Simulation summary

Task: estimate the r2SCAN meta-GGA result for silicon(IV) oxide (C222_1) (under 4 GPa pressure) (remark: without LO-TO splitting).
Answer: highest optical phonon frequency at Γ 1279 1/cm
Experimentally, SiO2 (P42/mnm) at ambient pressure has a highest zone-centre phonon of 966.2 cm⁻¹ (Raman).

Task: estimate the r²SCAN+rVV10 result for NbCrMo (Imma).
Answer: atomic volume 15.4 Å³ per atom

Q: What does BEEF-vdW give for Ba2HfFeO6 (Fm-3m)?
A: The atomic volume is 13.7 Å³ per atom.

Task: estimate the DFT (PBEsol) result for wurtzite gallium mononitride.
Answer: G_VRH 107.9 GPa, Hill Young's modulus E_H 271.8 GPa, highest zone-center phonon frequency of the computed cell 677.5 1/cm, isotropic Poisson ratio (VRH) 0.260, longitudinal wave velocity of the polycrystalline aggregate 7.369 km s⁻¹ and isotropic aggregate V_S 4.199 km s⁻¹
In the lab, GaN (P63mc) shows a shear modulus of 123 GPa (isotropic average of measured elastic constants), a Young's modulus of 287 GPa (wurtzite), a Poisson's ratio of 0.23 (wurtzite), a longitudinal speed of sound of 7.799 km/s (single crystal, average of measured single-crystal elastic constants) and a transverse speed of sound of 4.444 km/s (single crystal, average of measured single-crystal elastic constants).